compound & space group & case & measured & method & remark & result \\
\hline
CaYSe2F & P4/nmm & (100) surface, 5.9 Å film & - & BEEF-vdW & doubtful: it includes the strain energy of another functional's geometry & γ_surf 0.82 J/m2 \\
Ni5In (100) surface & Cmmm, No. 65 & 3.6 Å film & - & HSE06 hybrid DFT & - & density of states within about 0.2 eV of the Fermi energy 0.315 states/eV per atom; spin polarization ratio near the Fermi energy -22.17 %; largest atomic spin magnetic moment 1.030 μ_B \\
Ir5Rh4 (001) surface & Immm, No. 71 & 11.4 Å film & - & r2SCAN+SOC & - & theoretical E_gap 0.00 eV \\
WP4 & C2/c & (001) surface, 8.1 Å film & - & HSE06 hybrid DFT & - & theoretical E_gap 0.00 eV \\
Ni5Cu2 & C2/m & - & - & PBEsol+DMFT & - & maximum long-time d-shell magnetic moment in the paramagnetic phase 0.300 μ_B; maximum instantaneous local moment of a d shell 1.025 μ_B; mass enhancement m*/m 2.194 \\
Cd3ZnO4 & Cmmm, No. 65 & - & Cd3ZnO4 (alloy, Fm-3m): optical gap = 2.8 eV & HSE06 hybrid DFT & - & theoretical maximum bandgap in the neighbourhood of the Fermi energy 0.921 eV; theoretical HOMO-LUMO energy gap ΔEHL 0.921 eV \\
LaFe2AlO6 (100) surface & Imm2, No. 44 & 11.1 Å film & - & r2SCAN meta-GGA & - & magnetization M 1.00 μ_B/atom \\
Hf2Sn3S9Se & Cm, No. 8 & isolated sheet, 2 layers & - & HSEsol & - & ionization energy 6.90 eV \\
CsNa2CuO2 & I4/mmm & neutral Na vacancy, 30-atom cell, from the pure elements & - & r2SCAN meta-GGA & - & E_f 2.01 eV \\
Sn2TeS6 & P-31m, No. 162 & isolated sheet, 2 layers & - & PET-OMat-S+D3(BJ) (machine-learned potential) & - & cleavage energy 0.32 J/m2 \\
Co2PdNi2 (110) surface & I4/mmm, No. 139 & 3.6 Å film & - & HSE06 hybrid DFT & - & theoretical E_gap 0.00 eV \\
MgBi2O4 (010) surface & C2/m, No. 12 & 5.0 Å film & - & DFT (PBEsol) & - & ionization energy 4.99 eV \\
Sc2Ni6Si & P-3m1 & - & - & DFT (PBEsol) & - & incompressibility 171 GPa \\
Sn4S3Se4Te & R3m & neutral Se interstitial, 24-atom cell, from the pure elements & - & optB88-vdW & doubtful: it includes the strain energy of another functional's geometry & E_f 0.78 eV \\
USi3 (111) surface & Pm-3m, No. 221 & 11.5 Å film & - & N12 & doubtful: it includes the strain energy of another functional's geometry & γ_surf 1.93 J/m2 \\
In2TiF6 (010) surface & C2/m, No. 12 & 3.8 Å film & - & HSEsol & - & E_vac − E_CBM 3.61 eV \\